How well do first-principles methods describe spinel HgCr2O4?

Lattice constant a: calculated: r²SCAN 8.709 Å | expt.: 8.658 Å (powder); 8.644 Å (293 K, diffraction); 8.65 Å (cubic F)
Volume: calculated: r²SCAN+U 11.75 Å³/atom; HSE 11.63 Å³/atom; r²SCAN 11.71 Å³/atom; GGA-PBE 12 Å³/atom; r²SCAN+U+rVV10 11.64 Å³/atom; r²SCAN+rVV10 11.6 Å³/atom; PBE0 11.63 Å³/atom; GGA-PBEsol 11.5 Å³/atom | expt.: 11.53 Å³/atom (293 K, diffraction)
Curie-Weiss temperature: calculated: r²SCAN+U 65 K | expt.: -32 K (spinel)